crystal	space group	measured	functional	band gap by r2SCANh [eV]	excess of the least direct gap over the band gap by r2SCANh [eV]
tetragonal TlFeS2	P4_2/mmc, no. 131	-	r2SCANh	1.52	0.20
lenaite (AgFeS2)	-	AgFeS2 (I-42d): band gap 0.88 eV (nanostructure, optical measurements on nanowire ensembles)	r2SCANh	1.63	0.29
orthorhombic Lu2FeN3	Immm, no. 71	-	r2SCANh	1.56	0.02
CrOBr2	C2/m	-	r2SCANh	1.00	0.04
barium monoferrite (BaFe2S4)	I4/m, no. 87	-	r2SCANh	2.17	0.24
AgCrGeS4	Pm	-	r2SCANh	1.00	0.61
trigonal LiCrSn2Se6	P-31m, no. 162	-	r2SCANh	1.54	0.11
CrAsS	Pmn21	-	r2SCANh	0.84	0.32
monoclinic LiCrSnSe4	P2/m, no. 10	-	r2SCANh	1.17	0.44
trigonal TlCrSn2Se6	P-31m, no. 162	-	r2SCANh	1.21	0.05
TlFeO2	I-42d	-	r2SCANh	3.10	0.08
tetragonal LiCrS2	I4_1/amd, no. 141	-	r2SCANh	1.53	0.00
trigonal Mn2PbAs2	P-3m1, no. 164	-	r2SCANh	1.02	0.55
chalcopyrite AgFeSe2	-	band gap 0.23 eV (chalcopyrite)	r2SCANh	1.49	0.19
rhombohedral InCrS3	R3c, no. 161	-	r2SCANh	1.87	0.02
tetragonal FeGaN2	I-42d, no. 122	-	r2SCANh	2.72	0.29
monoclinic KFeSe2	C2/c, no. 15	-	r2SCANh	1.90	0.16
monoclinic LiCaFeN2	C2/m, no. 12	-	r2SCANh	1.77	0.08
orthorhombic Li4FeAs2	Pma2, no. 28	-	r2SCANh	1.58	0.14